Calculated properties

Formula & Space group & Case & Method & Remark & Result & lab value \\
\hline
Mg$_2$PbF$_6$ & P$\bar{3}$1m, no. 162 & - & LDA & - & B$_0$ 85 GPa & - \\
Sr$_2$ScTaO$_6$ & P4/mmm, no. 123 & - & PBEsol & - & volume 13 A^3/atom & - \\
NiCo$_6$Ag & P4/mmm, no. 123 & under 6 GPa pressure & r²SCAN & - & volume 11 A^3/atom & - \\
2H-niobium diselenide & - & - & r2SCAN+D3(BJ) & - & electronic density of states near the Fermi level (within about 0.2 eV) 0.927 states/eV per atom & - \\
BeGa2Te4 & I-4 & +2% biaxial strain in the (001) plane, other dimensions held & HSE06 & - & calculated direct band gap 1.856 eV; hole eff. mass (directional harmonic avg.) 0.274 mₑ; energy difference ΔE with respect to the unstrained lattice 5.697 meV/atom; average in-plane stress (tensile positive) 1.589 GPa & - \\
BaCr2O5 & Pmmn & +3% uniaxial strain along [001] & LDA & - & largest local magnetic moment (spin contribution) 1.717 μ_B & - \\
Ni$_9$PdSn$_2$ & P4/mmm, no. 123 & - & PBEsol & - & volume 12 A^3/atom & - \\
Ge8Bi2AsP3 & Pm & - & MACE-MPA-0 (machine-learned potential) & - & E$_{form}$ 0.2 eV per atom & - \\
GdCuSTe & R$\bar{3}$m, no. 166 & +1% uniaxial deformation along [0001] & r²SCAN & doubtful & electron band mass 0.47 mₑ & - \\
LiIn$_2$S$_3$I & Cm, no. 8 & - & HSE06 & - & mean radius of the first coordination shell around the sulfur site 2.478 Å & - \\
NaGaS$_2$ & I$\bar{4}$2d, no. 122 & using the AgGaS$_2$ cell parameters & r²SCAN & - & C$_{11}$ 84.31 GPa; C$_{12}$ 63.43 GPa; C$_{13}$ 62.71 GPa; C$_{33}$ 66.95 GPa; C$_{44}$ 16.52 GPa & - \\
ordered GaTe$_{0.5}$S$_{0.5}$ & P$\bar{3}$m1, no. 164 & P$\bar{3}$m1-type order, 17% pairs of dissimilar atoms & rev-vdW-DF2 & - & volume 26 A^3/atom & - \\
rock-salt zinc oxide & Fm$\bar{3}$m, no. 225 & +0.75% uniaxial deformation along [001] & TASK & - & calculated bandgap energy 2.3 eV & unstrained ZnO (phase not stated): band gap = 3.37 eV (direct, bulk, approximate) \\
Y2Co4Si3P & P4mm & +2% uniaxial strain along [110], other dimensions held & PBEsol+DMFT & - & max. long-lived d moment (PM state) 0.324 μ_B; max. instantaneous d moment 1.392 μ_B; quasiparticle mass renormalisation 1.472 & - \\
SrCd$_4$Mg & P4/mmm, no. 123 & - & r²SCAN & - & E$_{form}$ -0.2 eV per atom & - \\
ZnAg$_2$SiTe$_3$S & P1, no. 1 & - & PET-OMat-S (machine-learned potential) & - & E$_{form}$ -0.3 eV per atom & - \\
YSc3Pd8Cu4 & Immm & -0.75% uniaxial strain along [001] & r²SCAN & - & volume 16 A^3/atom & - \\
C$_{10}$H$_2$Cl$_2$O$_2$S$_2$ & P2$_1$/c, no. 14 & under 6 GPa pressure & rVV10 & without LO-TO splitting & maximum zone-center phonon frequency (no LO-TO splitting) 3231 1/cm & - \\
CoPt$_2$Al$_2$ & Imm2, no. 44 & - & PET-OMat-S (machine-learned potential) & - & B$_0$ 170 GPa & - \\
ZnMn$_2$TiO$_6$ & R3, no. 146 & -1.5% equibiaxial strain in (0001) & r2SCAN+rVV10 & doubtful & hole eff. mass (directional harmonic avg.) 2.139 mₑ & - \\
W$_2$RuCo$_5$ & Amm2, no. 38 & - & LDA & doubtful: it includes the strain energy of another functional's geometry & E$_{form}$ -0.1 eV per atom & - \\
PuSi2 & I41/amd & - & LDA & not the ground state & volume 18 A^3/atom & volume = 17.99 Å³/atom (diffraction) \\
ScMnPt$_2$ & P4/mmm, no. 123 & -3.6% equibiaxial strain in (001) & PBEsol & - & electronic density of states near the Fermi level (within about 0.2 eV) 0.514 states/eV per atom; average v$_F$ 4.147 10⁵ m/s; spin polarization around the Fermi energy -62.18 %; largest local magnetic moment (spin contribution) 3.431 μ_B; E$_{MCA}$/V (easy axis positive) 6.020 MJ/m³; orbital magnetic moment μ$_L$ of the most magnetic species 0.046 μ_B & - \\
Li$_2$HPS$_4$ & P1, no. 1 & - & r2SCANh & - & calculated direct band gap 3.681 eV & - \\
Mg$_3$CdN$_2$O & P4/mmm, no. 123 & - & CHGNet 0.3.0 (machine-learned potential) & - & volume 12 A^3/atom & - \\
Sc$_3$CoPt$_2$ & P4/mmm, no. 123 & under biaxial strain of +1.5% in the (001) plane, other dimensions fixed & PBEsol & doubtful & magnetization M 0.1 μ_B/atom & - \\
LiNbO$_3$ (lithium niobate) & P4mm, no. 99 & - & HSE06 & - & volume 12 A^3/atom & LiNbO3 (R3c): volume = 10.62 Å³/atom (293 K, diffraction) \\
Al2PAs & Pmn21 & -1.2% uniaxial strain along [010] & PBEsol & - & longest As bond length in the first coordination shell 2.466 Å; mean transverse strain ε$_{trans}$ 0.312 % & - \\
cristobalite-type germanium dioxide & P4$_1$2$_1$2, no. 92 & under biaxial strain of +2.4% in the (100) plane, other dimensions fixed & r²SCAN & - & hole eff. mass (directional harmonic avg.) 2.873 mₑ; energy difference ΔE with respect to the unstrained lattice 1.399 meV/atom; average in-plane stress (tensile positive) 1.081 GPa & - \\
SiH4 & I-43m & - & LDA & - & B$_0$ 8 GPa & SiH4 (silane IV, monoclinic, P21/c): bulk modulus = 7.3 GPa (polycrystal, 298 K, high-pressure phase, extrapolated to zero pressure from 12.6-23.5 GPa, K0' fixed at 4, high-pressure X-ray diffraction) \\
SrGa$_2$ (strontium digallide) & P6/mmm, no. 191 & - & PBEsol & - & B$_0$ 47 GPa & - \\
SnS$_2$ (tin disulfide) & R$\bar{3}$m, no. 166 & under biaxial strain of +1.5% in the (10$\bar{1}$0) plane, other dimensions fixed & r2SCAN+D3(BJ) & - & energy difference ΔE with respect to the unstrained lattice 2.650 meV/atom; average in-plane stress (tensile positive) 1.275 GPa & - \\